Computed values

Within MEAM (force field), rock-salt titanium monocarbide (under 2.5 GPa pressure) is found to have an average volume per atom of 10.7 Å³ per atom. Experiment gives TiC (Fm-3m) at ambient pressure a volume of 10.13 Å³/atom (diffraction).